Simulation summary

| Crystal | Space group | System | Theory | Remark | Result | observed |
|---|---|---|---|---|---|---|
| Ga4AlP2As3 | R3m, rhombohedral | (0001)-plane biaxial strain: -0.75% | PBEsol | - | a 3.914 Å; unit-cell parameter c 48.45 Å; mass density 4.592 g/cm³; mean NN distance 2.387 Å; shortest Ga–X distance (X in the first shell) 2.354 Å; maximum first-shell bond length around gallium 2.452 Å | - |
| Cu3Sb2 | Pn-3m, cubic | - | PBEsol | - | electronic DOS in a window of about ±0.2 eV centered on the Fermi energy 0.584 states/eV per atom | - |
| L12 LaPb3 | Pm-3m, cubic | - | rSCAN | doubtful | Fermi velocity averaged over the Fermi surface 5.340 10⁵ m/s | - |
| sinoite (disilicon dinitride oxide) | - | - | PBE | - | m_h* (harmonic average over directions) 2.357 m0 | - |
| Rb4HgP2 | R-3m | - | rev-vdW-DF2 | - | mean atomic volume 40 Å3/atom | - |
| Ni3In3Sb2 | Pmm2, orthorhombic | lattice parameters set to Ag3In3Sb2 values | PBE | - | mean NN distance 2.656 Å; average first-shell bond length around the Ni site 2.866 Å | - |
| barium disilicide | P6/mmm, hexagonal | - | r2SCAN | - | enthalpy of formation -0.4 eV per atom | BaSi2 (Pnma): formation enthalpy -36.6 kcal/mol (298 K) |
| CsRbCu2Hf2N4 | I-42m, tetragonal | (001)-plane biaxial strain: +1% | PBE | - | a 5.407 Å; unit-cell parameter c 13.50 Å; mass density 6.383 g/cm³; mean NN distance 2.301 Å; shortest Cu–X distance (X in the first shell) 2.095 Å; maximum first-shell bond length around copper 2.179 Å | - |
| Ca2Ni2Ta3O10 | Fmm2, orthorhombic | - | r2SCAN | - | maximum local spin moment 0.970 μ_B | - |
| body-centered cubic barium | - | - | PBEsol | - | mean atomic volume 58 Å3/atom | volume 63.44 Å³/atom (300 K, diffraction) |
| TiSnS2Se2 | P3m1, trigonal | lattice parameters set to HfSnS2Se2 values | r2SCAN | - | theoretical energy band gap 0.6 eV | - |
| In2GaAlN4 | Pc, monoclinic | (001)-plane biaxial strain: -0.8% | PBEsol | - | theoretical smallest direct gap 0.902 eV | - |
| TiRu2Al | P4/mmm, tetragonal | ε_[001] = +1%, uniaxial | PBE | - | mean atomic volume 14 Å3/atom | - |
| NaAlMo2O8 | P2 | - | PBE | - | softest optical mode frequency at q = 0 (negative if unstable) 45.39 1/cm; average high-frequency dielectric constant 5.050 | - |
| BaSr2Zr3O9 | P4/mmm, tetragonal | - | PBEsol | without LO-TO splitting | highest-frequency Γ mode without LO–TO splitting 785 1/cm | - |
| PtPdNi2Si4 | Pm | +1% biaxial strain in the (100) plane | PBE | - | electronic DOS in a window of about ±0.2 eV centered on the Fermi energy 0.286 states/eV per atom; E_strained − E_unstrained 2.365 meV/atom; average in-plane stress (σ_xx + σ_yy)/2 (tensile > 0) 2.722 GPa | - |
| h-boron nitride | - | (0001)-plane biaxial strain: -2.25% | rev-vdW-DF2 | - | strain along the (0001) plane normal -0.406 % | - |
| WMo3S7Te | P3m1 | +2% biaxial strain in the (0001) plane, other dimensions held | PBE+D3(BJ) | - | mean NN distance 2.445 Å; shortest Te–X distance (X in the first shell) 2.703 Å; maximum first-shell bond length around tellurium 2.703 Å | - |
| ZnO | F-43m | -4.5% biaxial strain in the (110) plane | SCAN | - | softest optical mode frequency at q = 0 (negative if unstable) 401.0 1/cm | - |
| AuGaSSe | Cm, monoclinic | (001)-plane biaxial strain: -0.5% | r2SCAN+D3(BJ) | - | a 10.12 Å; b-axis lattice constant 4.321 Å; unit-cell parameter c 4.084 Å; mass density 7.047 g/cm³; mean NN distance 2.377 Å; shortest Ga–X distance (X in the first shell) 2.320 Å | - |
| Co3Cu4Pt | P3m1 | +2.4% biaxial strain in the (0001) plane, other dimensions held | PBEsol | - | electronic DOS in a window of about ±0.2 eV centered on the Fermi energy 0.675 states/eV per atom; electron spin polarization in an energy window around E_F -49.78 %; maximum local spin moment 1.678 μ_B; E_strained − E_unstrained 19.38 meV/atom; average in-plane stress (σ_xx + σ_yy)/2 (tensile > 0) 10.38 GPa | - |
| V6PtPd | P4/mmm, tetragonal | (001)-plane biaxial strain: -1% | PBE | - | electronic DOS in a window of about ±0.2 eV centered on the Fermi energy 1.231 states/eV per atom; E_strained − E_unstrained 1.562 meV/atom; average in-plane stress (σ_xx + σ_yy)/2 (tensile > 0) -1.793 GPa | - |
| Sb2AsPS8 | - | two-dimensional (2D) nanosheet | HSE06@PBE | - | theoretical energy band gap 1.7 eV | - |
| cubic double perovskite Sr2MnMoO6 | - | - | r2SCAN | - | a 7.927 Å; mass density 5.628 g/cm³; mean NN distance 2.114 Å | a = 8.006 Å (rock-salt-ordered double perovskite), density 5.516 g/cm³ ((NH4)3FeF6 type, X-ray density) |
| Al2PAs | R3m, rhombohedral | (0001)-plane biaxial strain: +0.5% | r2SCAN+D3(BJ) | - | mean atomic volume 22 Å3/atom | - |
| 4H-ZnS | P63mc | +1.6% biaxial strain in the (10-10) plane, other dimensions held | PBEsol | - | m_h* (harmonic average over directions) 0.404 m0; E_strained − E_unstrained 4.516 meV/atom; average in-plane stress (σ_xx + σ_yy)/2 (tensile > 0) 2.697 GPa | unstrained ZnS (phase not stated): hole mass 0.59 m_e |
| Zn2GaIn3O8 | R-3m, rhombohedral | (0001)-plane biaxial strain: -1.2% | r2SCAN | - | E_strained − E_unstrained 3.461 meV/atom; average in-plane stress (σ_xx + σ_yy)/2 (tensile > 0) -3.674 GPa | - |
| HfTi2N3 | Immm, orthorhombic | ε_[100] = +1.2%, uniaxial | PBE | - | mean atomic volume 10 Å3/atom | - |
| CoVSe4 | Cmmm | - | LDA | - | enthalpy of formation -0.4 eV per atom | - |
| germanium phosphide | - | two-dimensional (2D) nanosheet, under an in-plane biaxial strain of +2.4% | PBEsol | - | mean NN distance 2.364 Å; z_max − z_min of the atomic positions 4.860 Å; shortest P–X distance (X in the first shell) 2.351 Å; maximum first-shell bond length around phosphorus 2.394 Å | - |
| Lu2CdS4 thiospinel | - | - | PBEsol | - | enthalpy of formation -1.7 eV per atom | - |
| HfZrO4 | P21 | +3.6% biaxial strain in the (010) plane | PBEsol | - | mean atomic volume 12 Å3/atom | - |